Calculated properties

With AM05, we obtain for pyrite-type O₂Ru an effective isotropic shear modulus μ of 161 GPa, a polycrystalline Young's modulus E of 411 GPa, a ν (polycrystalline) of 0.279, an elastic tensor component C11 of 502 GPa, an elastic tensor component C12 of 214 GPa and an elastic tensor component C13 of 214 GPa. Calculations on CsCl-type CdTm in Pm-3m, #221 with BLYP yield an effective isotropic shear modulus μ of 23.0 GPa, a polycrystalline Young's modulus E of 60.5 GPa, a ν (polycrystalline) of 0.315, an elastic tensor component C11 of 70.4 GPa, an elastic tensor component C12 of 46.6 GPa and an elastic tensor component C13 of 46.6 GPa. In the lab, Al2O4Zn (Fd-3m) shows a shear modulus of 95.1 GPa (gahnite, Voigt-Reuss-Hill average, Brillouin scattering), a Young's modulus of 282 GPa (polycrystal), a C11 of 295 GPa (spinel, single crystal, 298 K, Brillouin scattering) and a C12 of 163 GPa (spinel, single crystal, 298 K, Brillouin scattering). Calculations on gahnite (Al₂O₄Zn) with optB86b-vdW yield an effective isotropic shear modulus μ of 103 GPa, a polycrystalline Young's modulus E of 263 GPa, a ν (polycrystalline) of 0.278, an elastic tensor component C11 of 285 GPa, an elastic tensor component C12 of 154 GPa and an elastic tensor component C13 of 154 GPa. Experimentally, B4C (R-3m) has a shear modulus of 190 GPa (300 K), a Young's modulus of 450 GPa (rhombohedral, 293 K) and a Poisson's ratio of 0.21 (298 K, approximate value). With r2SCAN0, we obtain for rhombohedral B4C in R-3m an effective isotropic shear modulus μ of 198 GPa, a polycrystalline Young's modulus E of 467 GPa, a ν (polycrystalline) of 0.180, an elastic tensor component C11 of 545 GPa, an elastic tensor component C12 of 117 GPa and an elastic tensor component C13 of 74.2 GPa. Calculations on C14 Cr₂Ti with PBE+D3 yield an effective isotropic shear modulus μ of 77.1 GPa, a polycrystalline Young's modulus E of 206 GPa, a ν (polycrystalline) of 0.337, an elastic tensor component C11 of 337 GPa, an elastic tensor component C12 of 148 GPa and an elastic tensor component C13 of 155 GPa. Calculations on CInTi₂ MAX phase with HSEsol yield an effective isotropic shear modulus μ of 119 GPa, a polycrystalline Young's modulus E of 282 GPa, a ν (polycrystalline) of 0.191, an elastic tensor component C11 of 340 GPa, an elastic tensor component C12 of 77.8 GPa and an elastic tensor component C13 of 62.0 GPa. Calculations on B₃Ca₄GdO₁₀ in Cm, #8 with r2SCANh yield an effective isotropic shear modulus μ of 44.8 GPa, a polycrystalline Young's modulus E of 118 GPa, a ν (polycrystalline) of 0.320, an elastic tensor component C11 of 177 GPa, an elastic tensor component C12 of 70.1 GPa and an elastic tensor component C13 of 86.0 GPa. Calculations on BiMn2O5 in Pbam with MS2 yield an effective isotropic shear modulus μ of 75.2 GPa, a polycrystalline Young's modulus E of 194 GPa, a ν (polycrystalline) of 0.291, an elastic tensor component C11 of 175 GPa, an elastic tensor component C12 of 112 GPa and an elastic tensor component C13 of 96.6 GPa. As measured, Ni (Fm-3m) has a shear modulus of 77 GPa (annealed), a Young's modulus of 200 GPa (annealed), a Poisson's ratio of 0.31 (fcc), a C11 of 251 GPa (cubic, single crystal, 298 K, adiabatic) and a C12 of 147.3 GPa (cubic, single crystal, 298 K). With AM05, we obtain for Ni an effective isotropic shear modulus μ of 111 GPa, a polycrystalline Young's modulus E of 287 GPa, a ν (polycrystalline) of 0.292, an elastic tensor component C11 of 320 GPa, an elastic tensor component C12 of 184 GPa and an elastic tensor component C13 of 184 GPa. Measurements on W (Im-3m) find a shear modulus of 161 GPa (bcc), a Young's modulus of 411 GPa (fiber), a Poisson's ratio of 0.28 (wire), a C11 of 517 GPa (single crystal, 298 K) and a C12 of 204.5 GPa (single crystal, 300 K, adiabatic). With vdW-DF-cx, we obtain for W an effective isotropic shear modulus μ of 157 GPa, a polycrystalline Young's modulus E of 406 GPa, a ν (polycrystalline) of 0.292, an elastic tensor component C11 of 549 GPa, an elastic tensor component C12 of 214 GPa and an elastic tensor component C13 of 214 GPa. Calculations on B₄Tb in P4/mbm, #127 with optB86b-vdW yield an effective isotropic shear modulus μ of 147 GPa, a polycrystalline Young's modulus E of 348 GPa, a ν (polycrystalline) of 0.184, an elastic tensor component C11 of 449 GPa, an elastic tensor component C12 of 80.9 GPa and an elastic tensor component C13 of 38.8 GPa. As measured, Re (P63/mmc) has a shear modulus of 180.44 GPa (hcp (A3)), a Young's modulus of 460 GPa (hcp, 293 K, in tension), a Poisson's ratio of 0.286 (hcp (A3)), a C11 of 616 GPa (hexagonal, single crystal, 298 K), a C12 of 274.91 GPa (hcp, single crystal, 298 K, adiabatic) and a C13 of 207.8 GPa (hexagonal, single crystal, 298 K). Calculations on hcp Re in P6₃/mmc, #194 with optB88-vdW yield an effective isotropic shear modulus μ of 170 GPa, a polycrystalline Young's modulus E of 440 GPa, a ν (polycrystalline) of 0.297, an elastic tensor component C11 of 600 GPa, an elastic tensor component C12 of 264 GPa and an elastic tensor component C13 of 219 GPa.